C5H7N3O2 (P-1): calculated and measured properties

Volume. Measurements give 9.54 Å³/atom (293 K, diffraction). Calculations give 8.68 Å³/atom with r2SCAN+rVV10.